{"compound": "ZnLi2F4", "space_group": "C2/m", "method": "HSE", "calculated VBM–CBM gap [eV]": 7.62}
{"compound": "AlZn2Ta", "space_group": "P4/mmm", "method": "r²SCAN", "calculated VBM–CBM gap [eV]": 0.00}
{"compound": "luzonite-type In0.25Ga0.75P", "method": "r²SCANh", "calculated VBM–CBM gap [eV]": 2.14}
{"compound": "β-trigermanium tetranitride", "method": "HSE", "calculated VBM–CBM gap [eV]": 3.74}
{"compound": "CoZn2TeO6", "space_group": "C2/c", "method": "r²SCAN+U", "calculated VBM–CBM gap [eV]": 1.52}
{"compound": "thallium bismuth disulfide", "space_group": "R-3m", "method": "HSE06+D3", "calculated VBM–CBM gap [eV]": 0.74, "experimental value": "band gap 0.4 eV"}
{"compound": "tetragonal double perovskite barium holmium tantalate", "method": "r²SCAN", "remark": "4f levels left out", "calculated VBM–CBM gap [eV]": 4.07}
{"compound": "La3PTe2", "space_group": "C2/m", "method": "r²SCAN", "calculated VBM–CBM gap [eV]": 0.00}
{"compound": "Bi4GeSe7", "space_group": "P-3m1", "method": "r²SCANh", "calculated VBM–CBM gap [eV]": 1.23}
{"compound": "sulvanite copper niobium sulfide", "space_group": "P-43m", "method": "r²SCAN+rVV10", "calculated VBM–CBM gap [eV]": 1.80}
{"compound": "Cd2HgSe2S", "space_group": "Cmc2_1", "method": "HSE06+D3", "calculated VBM–CBM gap [eV]": 1.25}
{"compound": "GaTlSi2O6", "space_group": "I4_1/a", "method": "HSE", "calculated VBM–CBM gap [eV]": 5.81}
{"compound": "Sn2InCu2", "space_group": "P4/nmm", "method": "r²SCAN", "calculated VBM–CBM gap [eV]": 0.00}
{"compound": "La4O4Se2S", "space_group": "Amm2", "method": "DD-r²SCANH with spin-orbit coupling", "calculated VBM–CBM gap [eV]": 2.75}
{"compound": "TaNaN2", "space_group": "I-42d", "method": "HSE", "calculated VBM–CBM gap [eV]": 3.79}
{"compound": "SbS2", "space_group": "C2/m", "method": "HSE06 with spin-orbit coupling", "calculated VBM–CBM gap [eV]": 1.69}
{"compound": "TaBa3As3O", "space_group": "Pnma", "method": "r²SCAN", "calculated VBM–CBM gap [eV]": 1.36}
{"compound": "LaGaTe2", "space_group": "P21/m", "method": "DD-r²SCANH with spin-orbit coupling", "calculated VBM–CBM gap [eV]": 1.50}
{"compound": "VS2I2", "space_group": "P-1", "method": "r²SCAN+rVV10", "calculated VBM–CBM gap [eV]": 1.31}
{"compound": "KNOF2", "space_group": "Pnma", "method": "HSE", "calculated VBM–CBM gap [eV]": 5.09}
{"compound": "chalcopyrite magnesium germanium diarsenide", "method": "an optimally tuned hybrid with spin-orbit coupling", "calculated VBM–CBM gap [eV]": 1.56}
{"compound": "calcium dioxide", "space_group": "I4/mmm", "method": "r²SCAN+rVV10", "calculated VBM–CBM gap [eV]": 3.61}
{"compound": "lithium ditungstate", "space_group": "P-1", "method": "DD-r²SCANH with spin-orbit coupling", "calculated VBM–CBM gap [eV]": 6.48, "experimental value": "band gap 4.03 eV (powder, UV-Vis diffuse reflectance)"}
{"compound": "ordered Mg0.75Zn0.25Te", "space_group": "I-42m", "method": "HSE", "calculated VBM–CBM gap [eV]": 2.94}
{"compound": "ZrY2O5", "space_group": "Cmcm", "method": "r²SCAN", "calculated VBM–CBM gap [eV]": 4.80}
{"compound": "BaSrFe4O8", "space_group": "P-31m", "method": "r²SCANh", "calculated VBM–CBM gap [eV]": 4.20}
{"compound": "MoAg6Cl12", "space_group": "R-3", "method": "HSE", "calculated VBM–CBM gap [eV]": 0.00}
{"compound": "Zn2Cr5P6O24", "space_group": "P-1", "method": "HSE", "calculated VBM–CBM gap [eV]": 2.27}
{"compound": "ZrCaN2", "space_group": "R-3m", "method": "an optimally tuned hybrid with spin-orbit coupling", "calculated VBM–CBM gap [eV]": 1.24}
{"compound": "ZnNa2O2", "space_group": "P2_1/c", "method": "r²SCAN", "calculated VBM–CBM gap [eV]": 2.05}
{"compound": "BeCd3S4", "space_group": "Pmn2_1", "method": "r²SCAN+rVV10", "calculated VBM–CBM gap [eV]": 2.17}
{"compound": "PtBiS", "space_group": "P2_13", "method": "HSE", "calculated VBM–CBM gap [eV]": 0.00}